hexagonal Na3P (-2% (0001) biaxial strain) was studied in PBEsol+D3(BJ), where its strain-induced change in total energy equals 4.894 meV per atom and its mean in-plane stress σ∥ (positive = tensile) equals -1.896 GPa.

Within PBEsol+D3(BJ), LaTe [P63/mmc] is found to have a Fermi-surface average of vF of 3.668 10⁵ m/s.

Within MACE-MPA-0 (machine-learned potential), AlCu2Ru [Fm-3m] (remark: without LO-TO splitting) is found to have a highest-frequency Γ mode without LO–TO splitting of 268 1/cm.

Within SCAN, YP6 [Pm-3m] is found to have an enthalpy of formation of 0.99 eV/atom.

beta-Sn was studied in PW91, where its (ρλ)_ab equals 7.942 10⁻¹⁶ Ω m² and its ρλ along the c-axis equals 9.672 10⁻¹⁶ Ω m².

Experiment gives Ga3Co (tetragonal, P42/mnm) a band gap of 0 eV (a metal, no gap). Ga3Co [P4/mmm] was studied in WC, where its calculated energy band gap equals 0.00 eV.

Within GGA-PBE, hexagonal WC [P-6m2] (+2% (0001) biaxial strain) is found to have a min. optical phonon freq. at Γ (imag. as negative) of 544.4 1/cm.

In experiments on unstrained ZnCdSe2 (alloy, F-43m), the band gap is 2.1 eV (experimental value quoted from Adachi's 2009 compilation). Within HSE06@PBE, ZnCdSe2 [P-4m2] (ε = -3% along [001], all other strain components zero) is found to have a calculated energy band gap of 1.86 eV.

Measurements on BP (F-43m) find a volume of 11.77 Å³/atom (diffraction). Within GGA-PBE, zinc-blende BP [F-43m] is found to have a V/N of 11.8 A^3/atom.

Experimentally, unstrained CsO2 (I4/mmm) has a volume of 24.55 Å³/atom (diffraction). tetragonal CsO2 (+1% (110) biaxial strain) was studied in r²SCAN, where its V/N equals 23.4 A^3/atom.

ZnGeN2 [R-3m] was studied in GGA-PBEsol, where its conduction-band effective mass equals 0.43 mₑ.

Within r²SCAN, CaC2-I [I4/mmm] (ε = +1.5% along [110], all other strain components zero) is found to have a strain-induced change in total energy of 1.089 meV per atom and an applied uniaxial stress (σ > 0 for tension) of 1.558 GPa.